With r2SCAN, we obtain for the (010) face of ordered AlP0.25As0.5Sb0.25 in Cm, monoclinic (10.2 Å thick layer) a calculated band gap of 0.93 eV.
With r2SCAN, we obtain for the (110) face of W6C5 in C2/m, monoclinic (13.1 Å thick layer) a density of states within about 0.2 eV of the Fermi level of 0.358 states/eV per atom.
Calculations on a freestanding sheet of ordered BiBr0.5ClI1.5 with PBE yield an energy of mixing from Bi2Br3I3 and Bi2Cl3I3 as such sheets of 0.034 meV/atom.
Calculations on the (001) surface of InAs in Pa-3 (3.7 Å film) with r2SCAN yield an electron affinity of 3.57 eV. Measurements on InAs (cubic, F-43m) find an electron affinity of 4.9 eV.
Calculations on In3TeSeS in P3m1 with PET-OMat-S (machine-learned potential) yield an elastic constant C44 of 17.34 GPa.
Calculations on the (110) face of ordered Sc0.5Al0.5N in P4/mmm, tetragonal (8.6 Å thick layer) with HSEsol yield a calculated band gap of 2.55 eV.
Calculations on the (111) surface of NaTh3 in Pm-3m (14.3 Å film) with r2SCAN+SOC yield a surface energy of 0.88 J/m2.
Calculations on the (110) face of cubic aluminum nitride in F-43m, cubic (12.4 Å thick layer) with r2SCAN yield an ionization energy of 5.82 eV. Experiment gives AlN (P63mc) an ionisation energy of 9.5 eV (air-exposed epitaxial film, unchanged after sputter and anneal, synchrotron ARUPS).
With LDA, we obtain for the (110) face of γ-TaNO (3.7 Å thick layer) an ionization energy of 6.50 eV.
With PBEsol, we obtain for A15 SnTa3 a volume of 18.2 Å³/atom. When it is measured, the volume is 18.36 Å³/atom (diffraction).
Calculations on the (001) face of GaCsS2-mC16 (5.5 Å thick layer) with r2SCAN yield a mean distance to the nearest neighbour of 2.511 Å, a distance between the film's outermost nuclei of 3.499 Å and a shortest distance between two atoms of 2.093 Å.
With PBE, we obtain for iron monosilicide (FeSi) in P63/mmc, hexagonal a density of states within about 0.2 eV of the Fermi level of 0.739 states/eV per atom, a mean Fermi velocity of 3.702 10⁵ m/s and a largest spin moment on one atom of 0.880 μB.